DFT results

| Formula | Symmetry | System | observed | Functional | Remark | Result |
|---|---|---|---|---|---|---|
| Hf2ZrSe5Te | Cm | sheet, 2 layers | - | PBE+D3(BJ) | doubtful | E_vac − EF 5.06 eV |
| polar orthorhombic ZrO2 | - | - | volume 11.28 Å³/atom (diffraction) | r²SCAN+rVV10 | - | atomic volume 11.3 Å³/atom |
| ordered Ba0.5Ca0.5TiO3 | Pmm2 | strontium-for-calcium substitution, 1 in 4 | - | DFT-PBE | - | substitution energy E_sub -0.12 eV |
| InBP2(11-20) surface | R3m | 3.6 Å film | - | DFT-r2SCAN | - | E_vac − E_VBM 5.53 eV |
| ordered Na0.5Li0.5Ta0.5Nb0.5O3 | R3 | - | - | SevenNet-l3i5 (machine-learned potential) | - | elastic constant C44 37.24 GPa; highest Gamma-point phonon wavenumber of the calculated cell 883.9 cm^-1; Poisson's ratio (Voigt–Reuss–Hill average) 0.287; polycrystalline P-wave velocity 5.359 km/s; vt (polycrystal) 2.930 km/s; θD^el 427.2 K |
| ordered In0.5Ga0.25Al0.25As | I-4 | tin-for-aluminum substitution, 1 in 4 | - | DFT-PBEsol | - | unit-cell parameter a 5.940 angstrom; c lattice constant 11.76 angstrom; average distance from the dopant site to its 4 nearest neighbors 2.637 angstrom; ΔV/V (per-atom volumes) 2.493 % |
| PtCu | P3m1 | - | - | DFT (LDA) | - | unit-cell parameter a 2.677 angstrom; c lattice constant 12.71 angstrom |
| trigonal Te(0001) surface | - | 9.9 Å film | Te (hexagonal, P3121): work function 4.95 eV | HSEsol | - | E_vac − EF 4.74 eV |
| TiAl(100) surface | P4/nmm | 7.0 Å film | - | DFT-r2SCAN | - | mean distance to the closest neighbouring atom 2.720 angstrom; slab thickness between the outermost nuclei 5.572 angstrom; separation of the closest pair of atoms 2.621 angstrom |
| PbF2 | R-3m | oxygen-for-fluorine substitution, under -3% of biaxial strain in the (111) plane, 1 in 16 | - | DFT-PBEsol | - | total spin magnetic moment of the cell 1 μB; largest atomic spin magnetic moment 0.382 μB |
| CaAg2P2 | I4/mmm | (100) surface, 6.3 Å film | - | DFT-PBE | - | mean distance to the closest neighbouring atom 2.559 angstrom; slab thickness between the outermost nuclei 4.436 angstrom; separation of the closest pair of atoms 2.142 angstrom |
| SnS2 | Fd-3m | - | - | DFT-PBEsol | - | atomic volume 23.2 Å³/atom |